We ran HSE06 on Zr₂NbCo₂ in Immm, no. 71 ((001)-plane biaxial strain: +3.6%) and found that its theoretical energy band gap is 0.0 eV. We ran LC-ωPBE on Cd₆S₄SeTe in P3m1, no. 156 and found that its theoretical energy band gap is 5.3 eV. When BaCa2ZnO4 in Cmmm is calculated with evGW@r2SCAN, the theoretical energy band gap is 4.4 eV. Measurements on CuInSe2 (chalcopyrite, I-42d) at ambient pressure find a band gap of 1.04 eV (300 K). When chalcopyrite copper indium diselenide (external pressure of 4 GPa) is calculated with HSE06, the theoretical energy band gap is 0.9 eV. Experimentally, unstrained NiS2 (Pa-3) has a band gap of 0.27 eV. When nickel disulfide (NiS₂) in Pnnm, no. 58 (keeping the NiSe₂ lattice) is calculated with PBEsol+DMFT, the theoretical energy band gap is 0.0 eV. We ran MN15 on InGaSSe in Cm, no. 8 ((001) in-plane biaxial strain of -2.25%, no out-of-plane cell relaxation) and found that its theoretical energy band gap is 3.4 eV. We ran GW (G0W0 from r2SCAN) on Al4TeSeS2 in R3m and found that its theoretical energy band gap is 1.7 eV. We ran HSE06 on TiPdZn2 in Imm2 and found that its theoretical energy band gap is 0.0 eV. Measurements on unstrained SnSe (orthorhombic GeS type, Pnma) find a band gap of 0.9 eV. When tin(II) selenide (SnSe) in P3m1, no. 156 ((0001) in-plane biaxial strain of +2.4%, no out-of-plane cell relaxation) is calculated with LDA, the theoretical energy band gap is 0.2 eV. When In₂Sb₂TeS₃Se₂ in Pm, no. 6 is calculated with HSE06+D3(BJ), the theoretical energy band gap is 1.2 eV. When LuPtP in P6̄m2, no. 187 is calculated with MS0, the theoretical energy band gap is 0.0 eV. When B2PSb in R3m (+1.5% biaxial strain in the (11-20) plane) is calculated with PBEsol, the theoretical energy band gap is 0.2 eV. When WMo₂STe₃Se₂ in Cm, no. 8 ((001)-plane biaxial strain: +3%) is calculated with rev-vdW-DF2, the theoretical energy band gap is 0.5 eV. As measured, SnO2 (P42/mnm) has a band gap of 3.7 eV (rutile, 0 K). When rutile stannic oxide in P4₂/mnm, no. 136 is calculated with r2SCAN+D3(BJ)-ATM, the theoretical energy band gap is 1.8 eV. We ran HISS on Rb₃LuBrCl₅ in P1, no. 1 and found that its theoretical energy band gap is 6.6 eV. We ran PBEsol on LiGeAs in R3m, no. 160 and found that its theoretical energy band gap is 0.0 eV. We ran PBEsol+DMFT on NbIr7 in Fm-3m and found that its theoretical energy band gap is 0.0 eV. We ran PBEsol+DMFT on HfNbAsP in P6₃mc, no. 186 (keeping the HfZrAsP lattice) and found that its theoretical energy band gap is 0.0 eV. When Gd2Si2O7 in C2/m (+1.5% biaxial strain in the (100) plane, other dimensions held) is calculated with DD-RSH-CAM, the theoretical energy band gap is 8.1 eV. When InAl₃AsSb₃ in P3m1, no. 156 (keeping the InGa₃AsSb₃ lattice) is calculated with HSE06, the theoretical energy band gap is 0.3 eV. We ran r2SCAN+D3(BJ) on SiGe₃S₄Se₄ in P1, no. 1 and found that its theoretical energy band gap is 2.3 eV. We ran r2SCAN on SrMgZrPt₂ in I4̄m2, no. 119 and found that its theoretical energy band gap is 0.0 eV. When FrKI₂ in R3̄m, no. 166 ((0001)-plane biaxial strain: +3%) is calculated with DD-r2SCANH, the theoretical energy band gap is 6.1 eV. We ran HSE12s on Ag₂Ga₂TeS₃ in C2, no. 5 and found that its theoretical energy band gap is 2.0 eV.